Computed values

[WC] Cu3AsS4 in Pc: DOS near E_F (about ±0.4 eV) = 0.606 states/eV per atom
[BLYP] Pt2B in P4/mmm: DOS near E_F (about ±0.4 eV) = 0.323 states/eV per atom
[rev-vdW-DF2] Hf2ZrTaS8 in P3m1, at p = 8 GPa: DOS near E_F (about ±0.4 eV) = 0.235 states/eV per atom
[DFT-PBEsol] CaAs in P-62m, under uniaxial strain of +1% in the [0001] direction: DOS near E_F (about ±0.4 eV) = 0.156 states/eV per atom, strain energy per atom = 0.716 meV per atom, applied uniaxial stress (σ > 0 for tension) = 0.860 GPa
[rVV10] NbW3Se7Te in P3m1, under uniaxial strain of +3% in the [1-100] direction: DOS near E_F (about ±0.4 eV) = 0.266 states/eV per atom, strain energy per atom = 7.043 meV per atom, applied uniaxial stress (σ > 0 for tension) = 3.582 GPa
[DFT-HSE06] Y3Ga3Zn2N2 in R-3m: DOS near E_F (about ±0.4 eV) = 0.308 states/eV per atom
[DFT-PBEsol] Hf2Ta3Si4 in P21/c: DOS near E_F (about ±0.4 eV) = 0.340 states/eV per atom
[DFT-PBEsol] Ca2Ag2CuNi7 in Pm: DOS near E_F (about ±0.4 eV) = 1.039 states/eV per atom
[DFT-PBEsol] tetragonal spinel ZnV2O4, biaxially strained by +2% in the (001) plane: DOS near E_F (about ±0.4 eV) = 0.668 states/eV per atom, maximum atom-resolved spin moment = 1.528 Bohr magnetons, strain energy per atom = 6.026 meV per atom, avg. in-plane stress (+ = tension) = 4.766 GPa; vs experiment: unstrained ZnV2O4 (I41/amd): ordered moment = 0.65 μB (for V, 1.8 K, neutron powder diffraction)
[DFT-r2SCAN] W2MoSiC4 in P3m1, ordered, space group P3m1, 20% unlike pairs: DOS near E_F (about ±0.4 eV) = 0.487 states/eV per atom
[DFT (LDA)] ordered Ba0.5Sr0.5Ga in P2/m, ordered, space group P-1, 56% unlike pairs (remark: doubtful: the cells may differ in a second way, such as a distortion that only some of them made, so their differences needn't come from the stated change): DOS near E_F (about ±0.4 eV) = 0.617 states/eV per atom
[MVS] Ni5O8 in F-43m (remark: doubtful: the run may have ended in a false, metastable or unconverged electronic or spin state): DOS near E_F (about ±0.4 eV) = 0.647 states/eV per atom, maximum atom-resolved spin moment = 0.001 Bohr magnetons
[SCAN+rVV10] Co2AlSn in I4/mmm: DOS near E_F (about ±0.4 eV) = 0.300 states/eV per atom, DOS spin polarization near E_F = 15.82 %, maximum atom-resolved spin moment = 0.859 Bohr magnetons
[DFT-r2SCAN] Pt2P in P4/mmm: DOS near E_F (about ±0.4 eV) = 0.360 states/eV per atom
[OFR2] FeOF in P41212 (remark: not the ground state): DOS near E_F (about ±0.4 eV) = 0.725 states/eV per atom, DOS spin polarization near E_F = -48.09 %, maximum atom-resolved spin moment = 3.984 Bohr magnetons; vs experiment: FeOF (P42/mnm): ordered moment = 4.8 μB (for Fe, 4.2 K)
[DFT (LDA)] Au6ZnGa in Fmmm: DOS near E_F (about ±0.4 eV) = 0.280 states/eV per atom
[rev-vdW-DF2] Zr4NiGa in P4/mcc, at p = 6 GPa: DOS near E_F (about ±0.4 eV) = 1.191 states/eV per atom
[DFT-PBEsol] CdGd3O in R-3m, under uniaxial strain of -1% in the [0001] direction (remark: doubtful: the average over energy may be far from the value at the Fermi level itself, and can even change the other way): DOS near E_F (about ±0.4 eV) = 1.122 states/eV per atom
[r2SCAN+D3(BJ)] VSb3Se8 in R-3m: DOS near E_F (about ±0.4 eV) = 0.308 states/eV per atom, DOS spin polarization near E_F = 11.67 %, maximum atom-resolved spin moment = 1.825 Bohr magnetons
[WC] Ti8Fe6IrRh in I4/mmm: DOS near E_F (about ±0.4 eV) = 0.760 states/eV per atom, DOS spin polarization near E_F = 26.07 %, maximum atom-resolved spin moment = 0.522 Bohr magnetons
[vdW-DF-C09] Mg2TaO3 in C2/m (remark: doubtful: a missing or small moment may come from starting with too little spin, or none): DOS near E_F (about ±0.4 eV) = 0.309 states/eV per atom
[TM] Zr3S2Se2Te2 in P-3m1, ordered, space group P-3m1, 0% unlike pairs: DOS near E_F (about ±0.4 eV) = 0.260 states/eV per atom
[HISS] CrPt9Au2 in P4/mmm: DOS near E_F (about ±0.4 eV) = 0.471 states/eV per atom, DOS spin polarization near E_F = -4.70 %, maximum atom-resolved spin moment = 3.178 Bohr magnetons
[rev-vdW-DF2] NbWSn2Te8 in Pmm2: DOS near E_F (about ±0.4 eV) = 0.615 states/eV per atom
[DFT-PBEsol] FeCo5Ga6 in Immm: DOS near E_F (about ±0.4 eV) = 0.534 states/eV per atom
[r2SCAN+D3(BJ)] C18H8N4Te2 in C2/m, biaxially strained by -2% in the (001) plane: DOS near E_F (about ±0.4 eV) = 0.135 states/eV per atom, strain energy per atom = 1.252 meV per atom, avg. in-plane stress (+ = tension) = -1.005 GPa
[MS-B86bl] Ni8In in I4/mmm, AFM, alternating (001) planes: DOS near E_F (about ±0.4 eV) = 1.737 states/eV per atom, maximum atom-resolved spin moment = 0.158 Bohr magnetons
[revTPSS] YRu4Sn6 in I-42m: DOS near E_F (about ±0.4 eV) = 0.582 states/eV per atom
[DFT-r2SCAN] Re3Pt12Co in P4/mmm: DOS near E_F (about ±0.4 eV) = 0.952 states/eV per atom, DOS spin polarization near E_F = -1.47 %, maximum atom-resolved spin moment = 2.103 Bohr magnetons
[HISS] Mo2WPt6Cu3 in Cmmm, (001) biaxial strain, ε_∥ = +2%, ε_⊥ = 0: DOS near E_F (about ±0.4 eV) = 0.375 states/eV per atom
[DFT (LDA)] W3AgO8 in C2/m, on the lattice of Cr3AgO8: DOS near E_F (about ±0.4 eV) = 0.325 states/eV per atom
[r2SCAN+rVV10] TaMnSe5 in P21/m, under uniaxial strain of +0.75% in the [010] direction (remark: not the ground state): DOS near E_F (about ±0.4 eV) = 0.278 states/eV per atom, DOS spin polarization near E_F = 66.55 %, maximum atom-resolved spin moment = 3.804 Bohr magnetons